Calculated properties

crystal; symmetry; case; functional; remark; result; lab value
HfSiO4; P63mc; (10-10) surface, 5.1 Å film; GGA-PBEsol; -; ionization energy 7.68 eV; -
NiCo(110); P4/mmm, #123; slab thickness = 5.2 Å; GGA-PBEsol; -; "mean distance to the nearest neighbour 2.413 Å; distance between the film's outermost nuclei 3.395 Å; shortest distance between two atoms 2.409 Å"; -
LaYO3; P3m1; (11-20) surface, 5.7 Å film; GGA-PBE; doubtful: it includes the strain energy of another functional's geometry; surface energy 1.14 J/m2; -
Zn3MgO4(010); Cm, #8; slab thickness = 4.9 Å; DFT-LDA; -; ionization energy 6.15 eV; -
WTa(010); P2/m, #10; slab thickness = 6.8 Å; rev-vdW-DF2; doubtful: it includes the strain energy of another functional's geometry; surface energy 3.23 J/m2; -
MgSr2B2O6(100); C2/m, #12; slab thickness = 11.8 Å; r²SCAN; -; surface energy 1.06 J/m2; -
ScGeSbTe4; R3m, #160; Mg atom occupying a Sb lattice site (MgSb), 1 out of 4; GGA-PBE; -; density of states within about 0.4 eV of the Fermi level 0.131 states/eV per atom; -
Al2CuIr(110); P4/mmm, #123; slab thickness = 12.6 Å; GGA-PBEsol; -; work function 4.84 eV; -
TaTiO4; Cmmm, #65; neutral Ti on the Ta site (TiTa), supercell of 24 atoms; GGA-PBEsol; -; "net spin moment of the cell 2.047 μB; largest spin moment on one atom 0.347 μB"; -
rock-salt gallium mononitride(001); -; slab thickness = 10.6 Å; PBEsol+D3; doubtful: it includes the strain energy of another functional's geometry; surface energy 1.37 J/m2; -
elemental lithium (Li); Fm-3m, #225; (110)-oriented surface, slab thickness = 10.7 Å; DFT-LDA; -; surface energy 0.59 J/m2; -
ZnMg5O6; P31m, #157; neutral O vacancy (VO) (site 2 of 3), supercell of 36 atoms; r²SCAN; -; "mean outward shift of the defect site's first shell of neighbours 0.004 Å; largest shift of a host atom 0.021 Å"; -
Al4Y3LaO12; Im-3m, #229; -; PBE0+D3(BJ); doubtful: it includes the strain energy of another functional's geometry; energy of mixing from LaAlO3 and YAlO3 in the Pm-3m structure 3.827 meV/atom; -
W2SeTe3; P3m1, #156; As atom occupying a Te lattice site (AsTe) (site 1 of 3), with 8.33% arsenic; rVV10; doubtful: the moment doesn't fit the electron count, so bands are partly filled on this k-mesh; "net spin moment of the cell 0.628 μB; largest spin moment on one atom 0.091 μB"; -
NbW2MoSe8; Pmm2; neutral Mo-on-W antisite (site 1 of 2), 24-atom cell, from the pure elements; rSCAN; doubtful: it includes the strain energy of another functional's geometry; formation energy -0.40 eV; -
Al4GaAs5; Imm2, #44; -; GGA-PBE; doubtful: it includes the strain energy of another functional's geometry; formation energy -0.47 eV/atom; -
CdHg2Te3; P3m1; Bi substituting for Te (next to 1 Cd and 3 Hg), 1 in 12; GGA-PBE; doubtful; "net spin moment of the cell 0.380 μB; largest spin moment on one atom 0.139 μB"; -
TeSe(110); P4/mmm, #123; slab thickness = 11.6 Å; GGA-PBEsol; -; "mean distance to the nearest neighbour 2.860 Å; distance between the film's outermost nuclei 8.919 Å; shortest distance between two atoms 2.818 Å"; -
Si7C; P3m1, #156; -; GGA-PBE; -; "density 2.420 g/cm³; mean distance to the nearest neighbour 2.191 Å; lattice constant a 3.678 Å; lattice constant c 12.21 Å; mean distance from C to its 4 nearest neighbours 2.126 Å; mean distance from Si to its 4 nearest neighbours 2.289 Å"; -
GaAlCu2S4; I-4, #82; neutral Cu on the Al site (CuAl), supercell of 32 atoms; r²SCAN; doubtful: the moment doesn't fit the electron count, so bands are partly filled on this k-mesh; "net spin moment of the cell 0.592 μB; largest spin moment on one atom 0.070 μB"; -
NbHf3N4; C2/m, #12; -; GGA-PBEsol; -; "lattice constant a 5.473 Å; lattice constant b 3.159 Å; lattice constant c 10.44 Å; density 12.79 g/cm³; mean distance to the nearest neighbour 2.223 Å; mean distance from Nb to its 6 nearest neighbours 2.231 Å"; -
delta-molybdenum mononitride; P63mc, #186; neutral interstitial O atom (O_i), supercell of 32 atoms; rVV10; -; density of states within about 0.4 eV of the Fermi level 0.421 states/eV per atom; -
TiZrGe2Si2(100); C2, #5; slab thickness = 6.6 Å; GGA-PBEsol; -; surface energy 1.73 J/m2; -
Ge3SiO8; P2/m, #10; Al atom occupying a Ge lattice site (AlGe) (site 2 of 2), with 8.33% aluminum; DFT-LDA; -; "calculated widest gap near the Fermi level 2.010 eV; calculated gap between filled and empty levels 0.000 eV"; -
Cd3STe2; P31m, #157; -; PET-OMat-S+D3(BJ) (machine-learned potential); -; formation energy -0.44 eV/atom; -
rock-salt indium mononitride; Fm-3m, #225; -; PET-MAD-S 1.6 (machine-learned potential); -; "shear modulus (Hill average) 105.9 GPa; Young's modulus (Hill average) 267.3 GPa; elastic constant C11 286.6 GPa; elastic constant C12 137.9 GPa; elastic constant C44 134.2 GPa; Poisson's ratio (Hill average) 0.262"; -
rhombohedral elemental antimony; R-3m, #166; -; GGA-PBE; -; "lattice constant a 4.377 Å; lattice constant c 11.49 Å"; a = 4.3, c = 11.24 Å (A7, hexagonal axes)
B2 CuY; -; -; AM05; -; "density of states within about 0.4 eV of the Fermi level 0.700 states/eV per atom; shear modulus (Hill average) 41.19 GPa; Young's modulus (Hill average) 106.2 GPa; elastic constant C11 130.9 GPa; elastic constant C12 60.44 GPa; elastic constant C44 45.72 GPa"; C11 = 113.4 GPa (300 K, experiment quoted from Morris et al. 2004), C12 = 48.4 GPa (300 K, experiment quoted from Morris et al. 2004), C44 = 31.9 GPa
CaH2O2; -; sheet; HSE06@PBE; -; "calculated widest gap near the Fermi level 5.367 eV; calculated gap between filled and empty levels 5.367 eV"; -
Ge5C(100); I-4m2, #119; H-terminated 5.6 Å slab; GGA-PBEsol; -; "distance between the film's outermost nuclei other than H 3.970 Å; shortest distance between two atoms other than H 1.984 Å"; -
hafnium(IV) oxide (HfO2); P42/nmc, #137; (100)-oriented surface, slab thickness = 3.6 Å; GGA-PBEsol; doubtful: it includes the strain energy of another functional's geometry; surface energy 1.02 J/m2; -
manganic chloride (MnCl3); P3212, #153; sheet, 1 monolayer; GGA-PBE; not the ground state; ionization energy 6.67 eV; -